Calculations on a sheet of TiS₂ in P3̄m1, trigonal (2 layers) with PBE+D3(BJ) (remark: doubtful) yield an average DOS within approximately ±0.2 eV of the Fermi level of 0.137 states/eV per atom.
With PET-OMat-S (machine-learned potential), we obtain for the (11-20) surface of Ga3Al2As5 in R3m (4.0 Å film) a surface energy of 0.50 J/m².
With DFT (PBEsol), we obtain for the (010) face of W₃Ti in Cmmm, orthorhombic (6.7 Å film) a mean nearest-neighbor separation of 2.685 Å, an extent of the slab's atomic coordinates along the surface normal of 4.564 Å and a min. internuclear distance of 2.658 Å.
Calculations on substitutional Mg on the In site (Mg_In) in GaInAsSb in R3m, rhombohedral (1 in 7) with DFT (PBE) (remark: doubtful) yield an average DOS within approximately ±0.4 eV of the Fermi level of 0.156 states/eV per atom.
Calculations on the (101̄0) face of Sn₂CuPt in P3̄m1, trigonal (3.5 Å film) with DFT-LDA yield a mean nearest-neighbor separation of 2.579 Å, an extent of the slab's atomic coordinates along the surface normal of 1.851 Å and a min. internuclear distance of 2.572 Å.
Calculations on ordered Zr₀.₂Ti₀.₈N in I4/m, tetragonal with DFT (PBEsol) yield a cell volume per atom of 9.9 Å³/atom.
With DFT (PBE), we obtain for NbPb₂ScO₆ in Pmm2, orthorhombic (remark: doubtful) a c of 4.485 Å.
Calculations on substitutional P on the S site (P_S) (next to 1 Nb and 2 W) in MoWNb₂S₈ in Pmm2, orthorhombic (1 in 16) with r²SCAN+D3(BJ) yield a unit-cell edge length a of 3.263 Å, a b lattice parameter of 12.08 Å, a c of 5.665 Å, an average distance from the dopant site to its 3 nearest neighbors of 2.428 Å and a ΔV_atom/V_atom of -0.357 %.
Calculations on rock-salt TaC in Fm-3m with DFT (r2SCAN) yield a cell volume per atom of 11.1 Å³/atom. As measured, it has a volume of 11.04 Å³/atom (diffraction).
Calculations on the (0001) face of Zn₃Li in P6₃/mmc, hexagonal (4.4 Å film) with DFT (PBEsol) yield a work function Φ of 3.86 eV.
Calculations on a sheet of InSe in R3m, rhombohedral (2 layers) with PET-OMat-S+D3(BJ) (machine-learned potential) yield a cleaving energy of 0.33 J/m².
With DFT (PBEsol), we obtain for the (101̄0) face of MgCsCl₃ in P6₃/mmc, hexagonal (18.7 Å film) a CBM depth below vacuum of 1.06 eV.
With WC, we obtain for the (100) surface of TiSiO4 in Cmmm (6.3 Å film) (remark: doubtful: it includes the strain energy of another functional's geometry) a surface energy of 0.56 J/m².
With HSE06@PBE, we obtain for a sheet of 3R-MoSe2 in R3m (2 layers) a calculated VBM–CBM gap of 1.60 eV. As measured, MoSe2 (3-layer polytype, R3m) has an optical gap of 1.51 eV (nanostructure, 2 layers, photoluminescence).
With RPBE, we obtain for the (110) face of KCsS in F4̄3m, cubic (10.9 Å film) a surface energy of 0.18 J/m².
Calculations on the (10-10) surface of Zr2CN in R-3m (4.7 Å film) with DFT (PBEsol) yield a mean nearest-neighbor separation of 2.111 Å, an extent of the slab's atomic coordinates along the surface normal of 4.704 Å and a min. internuclear distance of 2.013 Å.